Computed values

| formula | symmetry | functional | result | expt. |
|---|---|---|---|---|
| tetragonal HfCs₂ClBr₅ | I4mm | DFT (r2SCAN) | C33 17.84 GPa; C44 7.83 GPa; Poisson's ratio (Voigt–Reuss–Hill average) 0.264; isotropic aggregate V_P 2.095 km/s; transverse elastic wave velocity in the polycrystal 1.186 km/s; θ_D^el 119.0 K | - |
| LaIr2Al2 | I4/mmm | hybrid DFT (HSE06) | C33 178.7 GPa; C44 56.03 GPa; Poisson's ratio (Voigt–Reuss–Hill average) 0.266; isotropic aggregate V_P 4.571 km/s; transverse elastic wave velocity in the polycrystal 2.581 km/s; θ_D^el 320.8 K | - |
| Cr2AlC MAX phase | P63/mmc | DFT-PBEsol | C33 386.1 GPa; C44 149.9 GPa; Poisson's ratio (Voigt–Reuss–Hill average) 0.208; isotropic aggregate V_P 8.523 km/s; transverse elastic wave velocity in the polycrystal 5.176 km/s; θ_D^el 770.8 K | Poisson's ratio = 0.2, longitudinal speed of sound = 7550 m/s (211 MAX phase), transverse speed of sound = 4770 m/s (211 MAX phase), Debye temperature = 644 K (polycrystal, from elastic constants, ultrasonic speeds of sound) |
| rhombohedral ScSCl | R3m | HSE06+D3 | C33 17.29 GPa; C44 3.40 GPa; Poisson's ratio (Voigt–Reuss–Hill average) 0.329 | - |